With r2SCAN, we obtain for the tin telluride SnTe (space group Pm-3m, No. 221) (P = 4 GPa) a theoretical band gap of 0.00 eV. In experiments on SnTe (rock salt, Fm-3m) at ambient pressure, the band gap is 0.18 eV. With r2SCAN, we obtain for the magnesium aluminum phosphide MgAl2P2 (space group P63/mmc, No. 194) (fixed MgIn2P2 cell) a mean NN distance of 2.587 Å and an Al-site bond length averaged over the 4 nearest neighbours of 2.563 Å.